Calculated properties

When PbF2 (cubic, Fm-3m) is measured, the band gap is 5.0 eV. α-PbF2 in Pnma was studied in GW (G0W0 from r²SCAN), where its calculated band gap equals 6.4 eV.

Within r2SCAN, RuAl$_{2}$B$_{2}$ in P4/mbm, tetragonal is found to have a theoretical density of 5.688 g/cm^3, an average nearest-neighbor distance ⟨d$_{NN}$⟩ of 2.065 Å, a lattice parameter along the a axis of 5.710 Å, a lattice parameter c of 3.164 Å and a mean Ru-site bond distance (CN = 4) of 2.337 Å.

Measurements on Mn3Si (Fm-3m) find a volume of 11.71 Å³/atom (diffraction). Mn3Si in P63/mmc was studied in PBEsol (remark: not the ground state), where its atomic volume equals 11 Å³/atom.

Within r2SCAN, La$_{2}$Co$_{2}$Ga in R$\bar{3}$m, rhombohedral (keeping the La$_{2}$Co$_{2}$Si lattice) is found to have a near-Fermi-level density of states (DOS, window half-width ≈ 0.2 eV) of 1.005 states/eV per atom.

AlAu3O6 in C2/m (-1% uniaxial strain along [010]) was studied in HSE06, where its calculated direct gap E$_{g}$,dir equals 2.742 eV, its strain-induced change in total energy equals 1.014 meV/atom and its applied uniaxial stress (σ > 0 for tension) equals -2.545 GPa.

TaRh$_{2}$Al in P4/mmm, tetragonal (under uniaxial strain of -1% in the [110] direction) was studied in BEEF-vdW, where its atomic volume equals 15 Å³/atom.

Within HSE06+D3(BJ), hexachlorobenzene (C$_{6}$Cl$_{6}$) is found to have a calculated direct gap E$_{g}$,dir of 4.530 eV.

Ti$_{4}$NbCo$_{5}$ in P4/mmm, tetragonal (at a pressure of 8 GPa) was studied in r2SCAN (remark: doubtful), where its net spin moment equals 0.4 μ_B/atom.

Within HSE06, Rb2SBr4 in I4/mmm is found to have an atomic volume of 39 Å³/atom.

LaPtPdAl$_{2}$ in P4/nmm, tetragonal was studied in PBEsol, where its near-Fermi-level density of states (DOS, window half-width ≈ 0.2 eV) equals 0.752 states/eV per atom.

Within SevenNet-l3i5 (machine-learned potential), Mg$_{2}$SeS in P$\bar{4}$m2, tetragonal (under uniaxial strain of -2% in the [100] direction) is found to have an atomic volume of 25 Å³/atom.

Ag$_{2}$HgSnS$_{2}$Se$_{2}$ in Amm2, orthorhombic was studied in r²SCAN+D3(BJ) (remark: doubtful: it includes the strain energy of another functional's geometry), where its energy difference ΔE with respect to the Fmm2 ordered configuration equals 0.433 meV/atom.